{"compound": "calcium metagermanate perovskite", "space_group": "Pnma", "method": "AM05", "mean atomic volume [Å^3/atom]": 10.4, "expt.": "volume 10.32 Å³/atom (diffraction)"}